PET-OMat-S+D3(BJ) (machine-learned potential) gives Sc2GaIn3N6 in Cm (-3% equibiaxial strain in (100)) a cell volume per atom of 11.7 Å³ per atom. PBE+U predicts that CsVMoO6 in Imma has a cell volume per atom of 14.8 Å³ per atom. Experiment gives Au (Fm-3m) a volume of 16.88 Å³/atom (293 K, diffraction). PBEsol gives Au a cell volume per atom of 17.0 Å³ per atom. vdW-DF-C09 predicts that LiFeN in P63mc (under uniaxial strain of +0.75% in the [0001] direction) has a cell volume per atom of 10.5 Å³ per atom.